DFT results

CoVWN4 (P1) | r2SCAN meta-GGA | cell volume per atom: 14.0 Å^3/atom
Co5SiP2 (P3) | r2SCAN+rVV10 | cell volume per atom: 10.9 Å^3/atom
MgZnSnSb2Te (P3m1) | r2SCAN+rVV10 | cell volume per atom: 32.0 Å^3/atom
Fe2Co12P7 (P-6) | r2SCAN meta-GGA | cell volume per atom: 10.9 Å^3/atom
Cu7MgRh6O14 (P-1) | r2SCAN meta-GGA | cell volume per atom: 11.7 Å^3/atom
MnAu6Zn (Cmce) | r2SCAN meta-GGA | cell volume per atom: 16.8 Å^3/atom
Sn3Si (I-42d) | r2SCAN meta-GGA | cell volume per atom: 30.9 Å^3/atom
Cu2RuO5 (P2/m) | r2SCAN meta-GGA | cell volume per atom: 10.1 Å^3/atom
germanium difluoride (P212121) | r2SCAN meta-GGA | cell volume per atom: 16.3 Å^3/atom [observed: volume 16.73 Å³/atom (diffraction)]
BaRh2Ge2As4 (P21/c), spin-unpolarized | r2SCAN meta-GGA | cell volume per atom: 21.7 Å^3/atom
GeTa2Te6 (P21/c) | r2SCAN+rVV10 | cell volume per atom: 28.4 Å^3/atom
LiBiPo2 (R-3m) | r2SCAN+rVV10 | cell volume per atom: 31.2 Å^3/atom
MgFeHfVO6 (R3) | r2SCAN+U | cell volume per atom: 10.8 Å^3/atom
SmCoSi2 (Cmcm) | r2SCAN meta-GGA | cell volume per atom: 16.7 Å^3/atom
Ag2Be2SnS5 (P21) | r2SCAN+rVV10 | cell volume per atom: 19.4 Å^3/atom
MnFe3Al8 (P42/mnm), spin-unpolarized | r2SCAN meta-GGA | cell volume per atom: 12.6 Å^3/atom
ScHf2N (P2/m) | r2SCAN meta-GGA | cell volume per atom: 17.1 Å^3/atom
CaNiO2 (R-3m) | r2SCAN+U | cell volume per atom: 11.1 Å^3/atom
beta-tellurium trioxide | r2SCAN meta-GGA | cell volume per atom: 11.5 Å^3/atom [observed: volume 11.35 Å³/atom (diffraction)]
Sr2Y2S5 (P21/m) | r2SCAN meta-GGA | cell volume per atom: 25.7 Å^3/atom
Ba3Y2P4 (C2/c) | r2SCAN meta-GGA | cell volume per atom: 29.2 Å^3/atom
CuGaO (C2/m) | r2SCAN meta-GGA | cell volume per atom: 11.3 Å^3/atom
HgBe4Se5 (Cmc21) | r2SCAN+rVV10 | cell volume per atom: 19.0 Å^3/atom
Fe2UO6 (P-31m) | r2SCAN+U | cell volume per atom: 11.5 Å^3/atom
GaTi3N4 (P3m1), spin-unpolarized | r2SCAN meta-GGA | cell volume per atom: 10.0 Å^3/atom
RuAl2Sn4 (C2) | r2SCAN meta-GGA | cell volume per atom: 26.1 Å^3/atom
Y2ZrGeSe6 (Fdd2), spin-unpolarized | r2SCAN+rVV10 | cell volume per atom: 26.8 Å^3/atom
Ta4C3 (R-3m) | r2SCAN meta-GGA | cell volume per atom: 12.3 Å^3/atom
Ni3AlSn (R-3m) | r2SCAN meta-GGA | cell volume per atom: 12.8 Å^3/atom
TiMnSi2 (Pbam) | r2SCAN meta-GGA | cell volume per atom: 13.2 Å^3/atom
Mn5O8 (R-3) | HSE06 hybrid DFT | cell volume per atom: 10.6 Å^3/atom [observed: Mn5O8 (C2/m): volume 10.42 Å³/atom (diffraction)]
chromia (R32) | HSE06 hybrid DFT | cell volume per atom: 9.6 Å^3/atom [observed: Cr2O3 (R-3c): volume 9.64 Å³/atom (diffraction)]